Computed values

Task: estimate the PBE result for P substituting for N (site 1 of 3) in Hf3Ti2N5 (space group C2/m) (1 in 15).
Answer: a 10.55 angstrom, lattice parameter b 3.192 angstrom, lattice constant c 7.781 angstrom, average distance from the dopant site to its 6 nearest neighbors 2.400 angstrom and relative variation of the volume per atom 3.733 %

Task: estimate the r2SCAN result for a substitutional P dopant (P_Si) in diamond cubic Si (space group Fd-3m) (1.85% P doping).
Answer: calculated largest energy gap near the Fermi level 0.627 eV and calculated occupied-unoccupied gap 0.000 eV
Experimentally, undoped Si (diamond cubic, Fd-3m) has a band gap of 1.1 eV.

Q: What does LDA give for the (010) surface of Li2CuO2 (space group Immm) (3.6 Å film)?
A: The average nearest-neighbor distance is 1.843 angstrom, the separation of the film's two opposite outermost atomic planes is 1.810 angstrom and the shortest nearest-neighbor distance is 1.823 angstrom.

Task: estimate the PBEsol result for AlGaP2 (11-20) (space group P3m1) (5.8 Å thick layer).
Answer: ionisation energy 5.65 eV

Task: estimate the PBEsol result for a neutral Te-on-S antisite (Te_S) in Zn3SSeTe (space group P3m1) (periodic cell with 24 atoms).
Answer: mean radial shift ⟨Δr⟩ of the defect's first neighbours (negative if inward) 0.197 angstrom and largest displacement magnitude among host-lattice atoms 0.229 angstrom

Q: What does PBEsol give for WCr2P3 (11-20) (space group P-6m2) (9.3 Å thick layer) (remark: doubtful)?
A: The work function φ is 4.77 eV.

Q: What does LDA give for Sn at the In position (Sn_In) in In2GaAl2Sb5 (space group Cm) (1 out of 6) (remark: doubtful: it includes the strain energy of another functional's geometry)?
A: The ΔE_sub is 0.85 eV.

Q: What does PBE give for Hf3Rh3SiGe2 (space group P-6) (remark: doubtful: the cell and its end members may not have kept one structure)?
A: The mixing enthalpy with respect to P-62m HfRhGe and P-62m HfRhSi is -0.938 meV/atom.

Q: What does PBEsol give for OsSe2 (001) (space group Pa-3) (5.9 Å thick layer)?
A: The surface energy is 1.33 J m-2.

Task: estimate the r2SCAN result for a sheet of Mo2WS3Se3 (remark: doubtful: it includes the strain energy of another functional's geometry).
Answer: ΔE_f -0.80 eV per atom

Task: estimate the HSEsol result for YAl2N3 (10-10) (space group P-3m1) (13.4 Å thick layer).
Answer: EA 1.71 eV

Task: estimate the r2SCAN+rVV10 result for a sheet of BN (space group P-6m2) (1-layer).
Answer: EA 0.86 eV
In experiments on BN (cubic, F-43m), the electron affinity is -0.3 eV.

Q: What does MACE-MPA-0 (machine-learned potential) give for CoB (010) (space group Pnma) (6.1 Å thick layer)?
A: The surface energy is 2.55 J m-2.

Q: What does MACE-MPA-0 (machine-learned potential) give for TaNb2Ge6 (space group C222)?
A: The volume per atom is 16.3 Å^3/atom.

Task: estimate the PBEsol result for Zn2STe (space group P-4m2).
Answer: volume per atom 23.4 Å^3/atom

Q: What does PBEsol give for Si3Ge2Sn (space group P3m1)?
A: The softest optical mode frequency at q = 0 (negative if unstable) is 50.12 cm^-1.

Task: estimate the HSE06 result for Ga2AlAsSb2 (11-20) (space group P3m1) (6.4 Å thick layer).
Answer: ionisation energy 5.29 eV

Task: estimate the PBEsol result for O substituting for C (next to 6 Nb) in ZrNb3C4 (space group R-3m) (1 in 16).
Answer: a 3.185 angstrom, lattice constant c 31.16 angstrom, average distance from the dopant site to its 6 nearest neighbors 2.332 angstrom and relative variation of the volume per atom 0.104 %

Q: What does HSE06+D3(BJ) give for the neutral Te vacancy (V_Te) (next to 1 Cd and 3 Hg) in Cd3HgSe2Te2 (space group P3m1) (periodic cell with 32 atoms)?
A: The calculated largest energy gap near the Fermi level is 0.656 eV and the calculated occupied-unoccupied gap is 0.656 eV.

Task: estimate the PBEsol result for Ag at the Mn position (Ag_Mn) in MnAl2Te4 (space group Fmm2) (1 out of 4).
Answer: a 8.200 angstrom, lattice parameter b 8.322 angstrom, lattice constant c 12.39 angstrom, average distance from the dopant site to its 4 nearest neighbors 2.738 angstrom and relative variation of the volume per atom -0.359 %

Q: What does PBE give for Mg6Sb3As (space group R-3m) (remark: doubtful: it includes the strain energy of another functional's geometry)?
A: The ΔE_f is -0.27 eV per atom.

Task: estimate the PBEsol result for Ti4Si3Ge (space group P2/m).
Answer: near-Fermi-level density of states (DOS, window half-width ≈ 0.4 eV) 0.584 states/eV per atom

Task: estimate the PBE result for Cs12Bi3Sb (space group Pm-3m) (remark: doubtful: the cell and its end members may not have kept one structure).
Answer: mixing enthalpy with respect to Fm-3m Cs3Sb and Fm-3m Cs3Bi 0.504 meV/atom

Q: What does PBE+D3(BJ) give for As substituting for Se in MoSeTe (space group P-6m2) (1 in 8)?
A: The a is 3.396 angstrom, the lattice constant c is 12.94 angstrom, the average distance from the dopant site to its 3 nearest neighbors is 2.550 angstrom and the relative variation of the volume per atom is -1.361 %.

Q: What does rev-vdW-DF2 give for a neutral W-on-Mo antisite (W_Mo) in WMoTe4 (space group P-6m2) (pure-element reservoirs, 24-atom supercell) (remark: doubtful)?
A: The E_form is 0.60 eV.

Task: estimate the PBEsol result for Fe2CoNi (110) (space group Pmmm) (8.1 Å thick layer).
Answer: work function φ 5.02 eV

Q: What does PBEsol give for CdSnP2 chalcopyrite?
A: The electron effective mass m* is 0.04 m_0.
When it is measured, the electron mass is 0.036 m_e (chalcopyrite, 300 K).

Q: What does LDA give for a neutral Sn-on-Si antisite (Sn_Si) (next to 4 Sn) in SnGeSi (space group P3m1) (pure-element reservoirs, 24-atom supercell) (remark: doubtful: it includes the strain energy of another functional's geometry)?
A: The E_form is 0.08 eV.

Task: estimate the PBEsol result for a neutral Nb vacancy (site 2 of 4) in TaNb2P3 (space group Cm) (36-atom cell).
Answer: mean radial shift ⟨Δr⟩ of the defect's first neighbours (negative if inward) -0.053 angstrom and largest displacement magnitude among host-lattice atoms 0.088 angstrom

Q: What does HSEsol give for the (10-10) surface of 4H-SiC (space group P63mc) (5.4 Å film, hydrogen-capped)?
A: The calculated minimum direct energy gap is 4.114 eV.
When bulk SiC (3C, F-43m) is measured, the smallest direct gap is 6.0 eV (298 K).

Q: What does WC give for CsRbH2 (space group P4/mmm)?
A: The volume per atom is 28.8 Å^3/atom.

Q: What does PBEsol give for monoclinic Li2SO4?
A: The electron effective mass m* is 0.64 m_0.